Task: estimate the PET-OMat-S (machine-learned potential) result for MgHgO2 (P3m1).
Answer: arithmetic mean of the Voigt and Reuss shear moduli 30.46 GPa, VRH-averaged elastic modulus E 82.08 GPa, elastic constant C$_{11}$ 118.3 GPa, elastic constant C$_{12}$ 70.27 GPa, elastic constant C$_{13}$ 59.05 GPa and elastic constant C$_{33}$ 212.5 GPa

Experiment gives Nb3Pt (Pm-3n) at ambient pressure a volume of 17.16 Å³/atom (diffraction).
Q: What does PBEsol give for A15 Nb$_{3}$Pt (pressurized to 2 GPa)?
A: The average volume per atom is 17 Å^3/atom.